Simulation summary

MS2 gives Sn3Se2Te (P-3m1, No. 164) (remark: doubtful: it includes the strain energy of another functional's geometry) a heat of formation of -0.35 eV per atom.

DFT-PBEsol predicts that AgTlSe2 (P3m1) has a heat of formation of -0.10 eV per atom.

DFT-r2SCAN gives RbFeCl4 (P4/mmm) (remark: doubtful: it includes the strain energy of another functional's geometry) a heat of formation of -1.43 eV per atom.

DFT-PBE predicts that Ca2OF2 (Cmmm) (remark: doubtful: it includes the strain energy of another functional's geometry) has a heat of formation of -3.22 eV per atom.

DFT-PBEsol predicts that TaNbW5Mo (R3m, No. 160) has a heat of formation of -0.07 eV per atom.

DFT-PBEsol predicts that BaPb2Ti3O9 (Cmmm, No. 65) has a heat of formation of -2.67 eV per atom.

PET-OMAD-S (machine-learned potential) gives InGaAlSb3 (Imm2, No. 44) a heat of formation of -0.10 eV per atom.

PET-MAD-S 1.6 (machine-learned potential) predicts that SiSn (P63mc) (started as P63mc (form 1)) has a heat of formation of 0.17 eV per atom.

PBEsol+D3 gives In2PAs (Ama2, No. 40) (remark: doubtful: it includes the strain energy of another functional's geometry) a heat of formation of -0.20 eV per atom.

PBE+D3 gives tetragonal lanthanum oxyfluoride (P4/nmm, No. 129) a heat of formation of -3.87 eV per atom. As measured, LaOF (R-3m) has a formation enthalpy of -1211 kJ/mol (powder, 298 K, oxide melt drop solution calorimetry).

DFT (LDA) predicts that TaTe2 (tantalum ditelluride) (P63/mmc, No. 194) has a heat of formation of -0.28 eV per atom.

DFT-PBE gives NaBiTe2 (R-3m, No. 166) a heat of formation of -0.55 eV per atom.